[DFT-r2SCAN] hexagonal VNb4Se8 (P63/mmc) (remark: the magnetic order is undecided): magnetic moment = 0.00 μ_B/atom
[DFT-r2SCAN] Ta5GeB2 (I4/mcm): elongation of the equilibrium crystal shape = 1, Wulff shape flatness = 1.1, dominant facet family's share of the equilibrium crystal shape (ECS) area = 33 %, weighted surface energy of the Wulff shape = 3.001 J/m^2, formation energy E_f of 5 nm NPs = -0.332 eV/atom, sphericity of the Wulff shape = 0.98
[the study of a defect (r²SCAN, against HSE06's band edges)] Cu2HgGeSe2S2 (C2), interstitial H: defect formation energy at mid-gap under the most favorable growth conditions = 1.31 eV
[DFT-r2SCAN] orthorhombic GaZr4C2 (Cmcm): magnetic moment = 0.00 μ_B/atom
[r²SCAN+rVV10] orthorhombic Cu2MgSr2 (Immm) (remark: the magnetic order is undecided): magnetic moment = 0.06 μ_B/atom
[r²SCAN+U] Ba5Gd8Co4O21 (I4/m): calculated VBM–CBM gap = 2.71 eV
[DFT-r2SCAN] orthorhombic Zn2Tm (Imma): cell volume per atom = 18.8 Å³/atom [experiment: volume = 19.50 Å³/atom (diffraction)]
[DFT-r2SCAN] nickeline (NiAs) (P63/mmc), (11-20) face, NM calculation: E_surf = 0.93 J/m^2
[GW (G0W0@r²SCAN)] cubic SnZrSrBaO6 (F-43m), start: r²SCAN: calculated VBM–CBM gap = 6.63 eV
[DFT-r2SCAN] triclinic Ta12Bi3AgO36 (P1): magnetic moment = 0.00 μ_B/atom
[DFT-r2SCAN] tetragonal Ga2Ca3O6 (I4/mmm), neutral V_Ga center, in the gallium-rich limit: E_form = 6.80 eV
[r²SCAN, quasi-harmonic to first order] tetragonal PtSrSi3 (I4mm): thermal expansion coefficient along the c axis at 300 K calculated with r2SCAN = 8.2 ×10⁻⁶ K⁻¹
[the study of a defect in DD-RSH-CAM (with r²SCAN+rVV10's lattice and size correction)] monoclinic Cd2HgSe3 (Cc), V_Cd center: E_C − E_D (DD-RSH-CAM) = 0.66 eV, E_A − E_VBM of the defect (DD-RSH-CAM) = 0.81 eV, DD-RSH-CAM depth of the defect's deepest level from the nearer band edge = 0.61 eV
[DFT-r2SCAN] (100)-oriented orthorhombic TaZr3Si2 surface (Fmm2): electron work function = 4.30 eV
[DD-RSH-CAM with spin-orbit coupling] trigonal Zn2SrAs2 (P-3m1): calculated lowest direct band-to-band transition energy minus band gap in DD-RSH-CAM = 0.10 eV
[r²SCAN+rVV10] AgCd2InSe2S2 (Cm): shear modulus G = 14 GPa, modulus of elasticity in tension = 38 GPa
[DFT-r2SCAN] (210)-oriented cubic W3Ti surface (Fm-3m): E_surf = 3.39 J/m^2
[DFT-r2SCAN] orthorhombic Zn5Rh3 (Cmmm): bulk elastic modulus = 168 GPa
[DFT-r2SCAN] monoclinic Sr2SiS4 (P21): calculated minimum vertical gap between the valence and conduction bands = 3.70 eV [experiment: Sr2SiS4 (P21/m): optical gap = 4.35 eV (roughly, the onset of absorption, at an unstated temperature, by diffuse reflectance, on a powder)]
[DFT-r2SCAN] Hf3Si (P42/n), (110) surface: electron work function = 3.48 eV
[RPBE] (112)-oriented tetragonal SnAlPt6 surface (P4/mmm): RPBE E_ads(H2O, molecular) = -0.25 eV
[DFT-r2SCAN] orthorhombic SnPtBa (Pnma): shear modulus G = 25 GPa, modulus of elasticity in tension = 68 GPa
[HSEsol] Cu3In2GaSe6 (C2): cell volume per atom = 23.1 Å³/atom
[DFT-r2SCAN] (321)-oriented cubic Al3Co3Si4 surface (Im-3m), NM calculation: electron work function = 4.54 eV
[DFT-r2SCAN] (210)-oriented cubic SnNb3 surface: E_surf = 2.02 J/m^2
[QSGW] calcium ferrite-type Al2CaO4: lowest direct quasiparticle bandgap at the QSGW level = 9.71 eV
[DFT-r2SCAN] (0001)-oriented hexagonal AgRhBa2 surface (P63/mmc) (remark: on (0001), next to Ag, Ba and Rh): kinetic barrier to dissociation of surface-bound N2 with the r2SCAN meta-GGA = 2.28 eV, dissociative adsorption barrier of gas-phase N2 (r2SCAN) = 1.86 eV, N2 dissociation TS energy (r2SCAN) = 1.858 eV
[HSE06 (on a learned potential's structures, which DFT didn't relax again where its forces were small, with any size correction from that potential's own relaxations, and in HSE06's lattice)] orthorhombic SnSrO3 (Pnma) (remark: here with no correction for the supercell's size): HSE06 diffusion barrier for interstitial copper along the most favourable path = 0.949 eV
[DFT-r2SCAN] cubic RuWTa2 (Fm-3m): ΔE_f = -0.32 eV/atom
[DFT-HSE06] rhombohedral Bi3PbMg5Li3 (R3m): calculated VBM–CBM gap = 0.49 eV
[r²SCAN+rVV10] (010)-oriented orthorhombic GaZr3O surface (Cmcm): electron work function = 3.60 eV
[G0W0 with spin-orbit coupling] rhombohedral Ti2BiNaO6 (R3): calculated VBM–CBM gap = 4.02 eV [experiment: Bi0.5Na0.5TiO3 (rhombohedral perovskite, R3c): band gap = 3.3 eV]